Computed values

We ran r2SCAN meta-GGA on CoCu₃Ti₄ (space group I4mm) (under biaxial strain of -1.6% in the (001) plane) and found that its lattice constant a is 4.241 Å, its lattice constant c is 12.20 Å, its density is 6.676 g/cm³, its mean distance to the nearest neighbour is 2.508 Å, its shortest distance from Co to its first shell of neighbours is 2.480 Å and its longest distance from Co to its first shell of neighbours is 3.085 Å.
We ran r2SCAN meta-GGA on Pt₃V₂Zn (space group P4/mmm) and found that its lattice constant a is 2.730 Å, its lattice constant c is 11.36 Å, its density is 14.76 g/cm³ and its mean distance to the nearest neighbour is 2.685 Å.
We ran r2SCAN meta-GGA on AlMo₈NiTi₂ (space group P-1) and found that its lattice constant a is 5.053 Å, its lattice constant b is 6.372 Å, its lattice constant c is 6.846 Å, its density is 8.616 g/cm³, its mean distance to the nearest neighbour is 2.624 Å and its shortest distance from Al to its first shell of neighbours is 2.723 Å.
Experimentally, C10H20MgO12 (P-1) has a = 5.568, b = 6.366, c = 11.62 Å (296 K, X-ray diffraction, on the paper's own axes). We ran r2SCAN+D3(BJ) on C₁₀H₂₀MgO₁₂ (space group P-1) (pressure: 1 GPa) and found that its lattice constant a is 5.262 Å, its lattice constant b is 6.361 Å, its lattice constant c is 11.13 Å, its density is 1.725 g/cm³, its mean distance to the nearest neighbour is 1.113 Å and its shortest distance from H to its first shell of neighbours is 0.970 Å.
When Sr2CrO4 (I4/mmm) is measured, a = 3.819, c = 12.505 Å (powder XRD). We ran DFT (PBEsol) on alpha-Sr2CrO4 (space group I4/mmm) (spins up-up-down) and found that its lattice constant a is 3.747 Å, its lattice constant c is 12.53 Å, its density is 5.499 g/cm³ and its mean distance to the nearest neighbour is 2.069 Å.
We ran r2SCAN meta-GGA on Al₃Ni₃Ru₂Si₂ (space group Amm2) (under biaxial strain of +1% in the (001) plane) and found that its lattice constant a is 2.952 Å, its lattice constant b is 4.081 Å, its lattice constant c is 20.13 Å, its density is 7.058 g/cm³, its mean distance to the nearest neighbour is 2.446 Å and its shortest distance from Al to its first shell of neighbours is 2.490 Å.
When MnAl2TiO6 (space group R3) is calculated with HSE06 hybrid DFT (remark: not the ground state), the lattice constant a is 4.969 Å, the lattice constant c is 13.30 Å, the density is 4.428 g/cm³, the mean distance to the nearest neighbour is 1.898 Å, the shortest distance from O to its first shell of neighbours is 1.849 Å and the longest distance from O to its first shell of neighbours is 2.312 Å.
When Cu₂HgO₄Si (space group Pmn2₁) (-2.25% uniaxial strain parallel to [010]) is calculated with r2SCAN meta-GGA, the lattice constant a is 6.551 Å, the lattice constant b is 5.058 Å, the lattice constant c is 5.735 Å, the density is 7.336 g/cm³, the mean distance to the nearest neighbour is 1.806 Å and the shortest distance from Cu to its first shell of neighbours is 1.970 Å.